Computed values

w-BN | GFN1-xTB (tight binding) | bulk modulus 388 GPa [lab value: bulk modulus = 400 GPa (wurtzite, 300 K)]
BaF6GaLi (No. 149) | DFT-PBE | bulk modulus 50 GPa
C2GeLu6Zn (No. 123) | PET-MAD-S 1.6 (machine-learned potential) | bulk modulus 104 GPa
rock-salt GeTe | DFT-r2SCAN | bulk modulus 53 GPa [lab value: GeTe (rhombohedral, R3m): bulk modulus = 38.7 GPa (ceramic, 300 K, derived from ultrasonic sound velocities)]
hcp Pd | MEAM (force field) | bulk modulus 195 GPa [lab value: Pd (fcc, Fm-3m): bulk modulus = 193.1 GPa (298 K, derived from single-crystal elastic constants)]
N2VW (No. 123) | DFT-PBEsol (remark: doubtful) | bulk modulus 368 GPa
AlLiPtSn (No. 216) | DFT-PBEsol | bulk modulus 108 GPa
BiNi2SbY2 (No. 160) | PET-OMat-S (machine-learned potential) | bulk modulus 83 GPa